Calculated properties

| crystal | space group | theory | V/N [Å3/atom] | observed |
|---|---|---|---|---|
| PrZn3WN5 | P21 | r²SCAN | 14 | - |
| BaO2F | Cmme | r²SCAN | 16 | - |
| KCs2As | P63/mmc | r2SCAN+rVV10 | 43 | - |
| MnCsTe2 | I-4m2 | r²SCAN | 38 | - |
| Bi2SrO4 | C2 | optB86b-vdW | 19 | - |
| SnCs4Ge6Si2 | Cm | r2SCANh | 38 | - |
| Cu2O3 | R-3c | r2SCAN+U | 9 | - |
| Ru3LuB2 | P6/mmm | r²SCAN | 13 | volume = 12.88 Å³/atom (diffraction) |
| AgIr2Cr | P4/mmm | r²SCAN | 15 | - |
| Bi3ScAs4 | Pc | r2SCAN+rVV10 | 26 | - |
| BaSO4 (barium sulfate) | Cmcm | r²SCAN | 16 | BaSO4 (Pnma): volume = 14.45 Å³/atom (diffraction) |
| Ru2PdO4 | P-1 | r²SCAN | 12 | - |